Calculated properties

Q: What does GGA-PBE give for Al1 As1 Ga1 Sb1 (P3m1)?
A: The ΔE_f is -0.3 eV per atom.

Measurements on LiNbO3 (R-3) find a = 5.212, c = 14.356 Å (diffraction). Measurements on LiNbO3 (R3c) find a density of 4700 kg/m³ (single crystal, trigonal 3m).
Task: estimate the GGA-PBEsol result for ilmenite LN.
Answer: lattice parameter a 5.190 Å, c lattice constant 14.15 Å, D_calc 4.462 g/cm³, avg. NN distance r_NN 1.935 Å and closest atom–atom distance 1.885 Å

In experiments on bulk SiO2 (phase not stated), the band gap is 8.8 eV (approximate value).
Task: estimate the GGA-PBE result for the (010) facet of silicon dioxide (SiO2) (Cc) (film thickness 13.2 Å).
Answer: calculated band-gap energy 1.6 eV

Task: estimate the GGA-PBEsol result for a neutral H interstitial in rock-salt lanthanum antimonide (Fm-3m) (32-atom host supercell).
Answer: largest host-atom relaxation distance 0.162 Å

Measurements on bulk GeS (Pnma) find a smallest direct gap of 1.7 eV (single crystal, 20 K, photoreflectance).
Task: estimate the HSE03 result for a nanosheet of orthorhombic germanium monosulfide (5 layers thick).
Answer: calculated minimum vertical band gap 1.730 eV

Task: estimate the revPBE result for the (100) facet of ordered Zr0.5Ti0.5O2 (C2/m) (film thickness 12.1 Å).
Answer: ionization energy 7.2 eV

Task: estimate the r2SCAN+D3(BJ) result for a nanosheet of Bi1 Sb3 Se6 (Cm) (layer count 1).
Answer: calculated minimum vertical band gap 1.145 eV

Q: What does GGA-PBEsol give for the (010) facet of ordered Hf0.5Ti0.5Si (Pmc2_1) (film thickness 15.3 Å)?
A: The electron work function is 4.0 eV.

Q: What does PET-OMat-S (machine-learned potential) give for the (100) facet of C1 Hf4 N2 (I4/mmm) (film thickness 6.7 Å)?
A: The surface formation energy is 1.6 J m-2.

Q: What does PET-MAD-S 1.6 (machine-learned potential) give for the (001) facet of hafnia (HfO2) (Pbca) (film thickness 5.1 Å)?
A: The surface formation energy is 1.8 J m-2.

Q: What does GGA-PBE give for the (100) facet of B2 Te5 (I4/m) (film thickness 8.0 Å)?
A: The ionization energy is 4.9 eV.

Q: What does LDA give for Hf2Ti2NbN5 (Cm)?
A: The DOS near E_F (about ±0.4 eV) is 0.374 states/eV per atom.